[GGA-PBEsol] HfTi2Nb3 (Cmmm, No. 65): mean atomic volume = 17.8 A^3/atom
[r²SCAN] Li2TiWN4 (Pc): mean atomic volume = 12.2 A^3/atom
[r²SCAN] Cs2Zn3Sn2Bi6 (I-43m, No. 217): mean atomic volume = 33.7 A^3/atom
[r²SCAN] ordered Mg0.5Zn0.5SiAs2 (I-4, No. 82): mean atomic volume = 22.4 A^3/atom
[r2SCAN+rVV10] Sc2Si2O7 (P21/c, No. 14): mean atomic volume = 11.3 A^3/atom; vs experiment: Sc2Si2O7 (C2/m): volume = 11.47 Å³/atom (diffraction)
[r²SCAN] Y2Zr2N3 (C2/m, No. 12): mean atomic volume = 15.5 A^3/atom
[r²SCAN] Mg3Cd5SbN (Cm, No. 8): mean atomic volume = 19.2 A^3/atom
[r2SCAN+rVV10] K2LiCoH6 (R-3m, No. 166): mean atomic volume = 11.2 A^3/atom
[r²SCAN] Sc2BeBSe (P-6m2): mean atomic volume = 15.1 A^3/atom
[r²SCAN] AgCuGa2O4 (P-6m2, No. 187): mean atomic volume = 11.5 A^3/atom
[r2SCAN+rVV10] CdIn3AsSe4 (R3m, No. 160): mean atomic volume = 30.5 A^3/atom
[r2SCAN+U] LaVO3 (Pnma, No. 62): mean atomic volume = 12.1 A^3/atom; vs experiment: volume = 12.11 Å³/atom (diffraction)
[r2SCAN+rVV10] ZnGa4P4S (R3m): mean atomic volume = 20.0 A^3/atom
[r2SCAN+rVV10] RbTlIn2Se4 (P4/nbm): mean atomic volume = 28.7 A^3/atom
[r²SCAN] Na4Pt2O (I4/mmm, No. 139): mean atomic volume = 15.8 A^3/atom
[r²SCAN] CaVO2 (R-3m): mean atomic volume = 11.5 A^3/atom